Simulation summary

Calculations on tetragonal RhPt2Sn (P4/mmm) (+2.4% uniaxial strain along [110]) with PBEsol yield a volume of 15.8 Å³ per atom.
Calculations on TaGe2 (P6222) (at 20 GPa) with LDA yield a volume of 14.1 Å³ per atom. Experiment gives TaGe2 (P6222) at ambient pressure a volume of 15.79 Å³/atom (diffraction).
Calculations on monoclinic LaO2 (C2/m) with r²SCAN yield an enthalpy of formation of -3.14 eV atom⁻¹.
With WC, we obtain for monoclinic Li3BrICl (Cc) (-1.5% biaxial strain in the (100) plane) a calculated direct band gap of 4.276 eV.
Calculations on monoclinic VW2CN2 (C2) (at 15 GPa) with r²SCAN (remark: without LO-TO splitting) yield a top zone-centre optical mode of 766 cm-1.
Calculations on hcp Al (+2.4% shear strain between [1-100] and [0001]) with PBEsol (remark: without LO-TO splitting) yield a top zone-centre optical mode of 320 cm-1.
With PBEsol, we obtain for rhombohedral InGaZnO4 (R3m) (-1% biaxial strain in the (10-10) plane) a strain energy of 2.080 meV per atom and a mean in-plane stress (negative in compression) of -2.405 GPa.
Calculations on Nb2CoAl8 (P4/mmm) with r²SCAN yield an enthalpy of formation of -0.36 eV atom⁻¹.